Calculated properties

At the r2SCAN+rVV10 level, AcCuCl4 (P-6) shows a density of 4.64 g cm⁻³, an energy above the convex hull of competing phases of 49 meV atom⁻¹ and a cohesive energy of 4.34 eV atom⁻¹.
According to DFT-r2SCAN, Rb3La2AuO4 (R-3m) has an E_form of -2.26 eV atom⁻¹.
Experimentally, Sr2Mn2O5 (Pbam) has an ordered moment of 3.44 μB (for Mn, 20 K, neutron powder diffraction). At the r2SCAN+U level, Sr2Mn2O5 (Ama2, #40) shows a largest site-resolved magnetic moment of 3.05 Bohr magnetons, a magnetic polarization J of 0.00 T and an E(lowest non-FM order) − E(FM) of -150.1 meV per magnetic atom.
According to DFT-r2SCAN, ThNpCN (P4/nmm) has a K0 of 161 GPa.
According to DFT-r2SCAN, CeFe3Rh12 (I4/mmm) has a magnetic moment per atom of 0.78 Bohr magnetons per atom.
At the G0W0 with spin-orbit coupling level, beta-LiRhO2 shows a calculated electronic band gap of 3.13 eV.
According to r2SCAN+U, MnReCl6 (R-3, #148) has a largest site-resolved magnetic moment of 4.46 Bohr magnetons, a magnetic polarization J of 0.13 T and an E(lowest non-FM order) − E(FM) of -69.7 meV per magnetic atom.
At the r2SCAN+rVV10 level, Cs4HgAs2 (R-3m) shows a density of 4.52 g cm⁻³, an energy above the convex hull of competing phases of -79 meV atom⁻¹ and a cohesive energy of 2.00 eV atom⁻¹.